First-principles data

* CoAg2Cu (P-6m2): WC total magnetic moment per atom 0.5 Bohr magnetons per atom
* Zr3VN4 (Pm-3m), +1% biaxial strain in the (001) plane: DFT (PBEsol) total magnetic moment per atom 0.0 Bohr magnetons per atom
* Li4CuMnO4 (P2/m): LDA+U total magnetic moment per atom 0.5 Bohr magnetons per atom
* NbNiB2 (Pnma): DFT (PBE) total magnetic moment per atom 0.0 Bohr magnetons per atom
* Mn2NiAu (P4/mmm): vdW-DF2 total magnetic moment per atom 2.1 Bohr magnetons per atom
* HfNbTi2O8 (Cmm2), -2% uniaxial strain along [100]: DFT (PBEsol) total magnetic moment per atom 0.1 Bohr magnetons per atom
* GdPd3 (Pm-3m), +1.6% biaxial strain in the (110) plane: DFT (PBEsol) total magnetic moment per atom 1.8 Bohr magnetons per atom; vs measured: unstrained GdPd3 (cubic AuCu3 type, Pm-3m): saturation moment per atom 1.75 μB (1.8 K, isothermal magnetisation)
* HfZrMnSi4 (Cmcm): DFT (PBE) total magnetic moment per atom 0.3 Bohr magnetons per atom
* LiNi2SnF9 (Cccm): PBE+U total magnetic moment per atom 0.0 Bohr magnetons per atom
* BiVSe4 (P-6m2): optB88-vdW total magnetic moment per atom 0.2 Bohr magnetons per atom
* L10 AlMn: DFT-LDA total magnetic moment per atom 1.1 Bohr magnetons per atom
* SrMnSb2 (I-4m2), at 8 GPa: PBE0 total magnetic moment per atom 0.0 Bohr magnetons per atom
* BaSr4Mn5O15 (R-3m): PBE+U total magnetic moment per atom 0.6 Bohr magnetons per atom
* NiCoF2Cl2 (Cmmm): DFT (PBE) total magnetic moment per atom 0.2 Bohr magnetons per atom
* Cd2MnO4 (Fmmm), at 5 GPa: revPBE total magnetic moment per atom 0.0 Bohr magnetons per atom
* Mg4CdCoO6 (P-3m1): DFT (PBEsol) total magnetic moment per atom 0.2 Bohr magnetons per atom
* LuFeCo4Al7 (Imm2): DFT (PBE) total magnetic moment per atom 0.0 Bohr magnetons per atom
* RuCoAs (Pnma): DFT (PBE) total magnetic moment per atom 0.2 Bohr magnetons per atom
* VSnS4 (Cmmm): PW91 total magnetic moment per atom 0.2 Bohr magnetons per atom
* cubic CaRuO3 (Pm-3m), on the lattice of SrRuO3: r2SCAN meta-GGA total magnetic moment per atom 0.4 Bohr magnetons per atom
* TiWCo4 (F-43m): MS2 total magnetic moment per atom 1.0 Bohr magnetons per atom
* FeSn2 (Fmmm), -2% uniaxial strain along [001]: DFT (PBEsol) total magnetic moment per atom 0.0 Bohr magnetons per atom
* barium monoferrite (BaFe2S4) (I4/m), +2% uniaxial strain along [100], other dimensions held: DFT-LDA total magnetic moment per atom 0.0 Bohr magnetons per atom
* LaScMn2O6 (P-3m1): DFT (PBEsol) total magnetic moment per atom 0.8 Bohr magnetons per atom
* MnFe2CoB2 (Cmm2): DFT (PBE) total magnetic moment per atom 0.9 Bohr magnetons per atom
* Pb2CrN2 (I4/mmm): rev-vdW-DF2 total magnetic moment per atom 0.4 Bohr magnetons per atom
* MoReTe4 (P-6m2): PBE+D3(BJ) total magnetic moment per atom 0.1 Bohr magnetons per atom
* YCo4B (P6/mmm), spins ferromagnetic: WC total magnetic moment per atom 0.6 Bohr magnetons per atom; vs measured: YCo4B (P6/mmm): saturation moment per atom 0.47 μB (4.2 K, magnetization isotherms up to 9 T)
* Cr2Se3 (R-3): HSE06 hybrid DFT total magnetic moment per atom 0.0 Bohr magnetons per atom
* Fe3Pt2Ni3 (Pmmm): DFT (PBEsol) total magnetic moment per atom 1.4 Bohr magnetons per atom
* Zn2NiO3 (P-3m1), -2% biaxial strain in the (0001) plane: DFT (PBE) total magnetic moment per atom 0.0 Bohr magnetons per atom
* Ce2NiZrO6 (Fm-3m): HSE06 hybrid DFT total magnetic moment per atom 0.4 Bohr magnetons per atom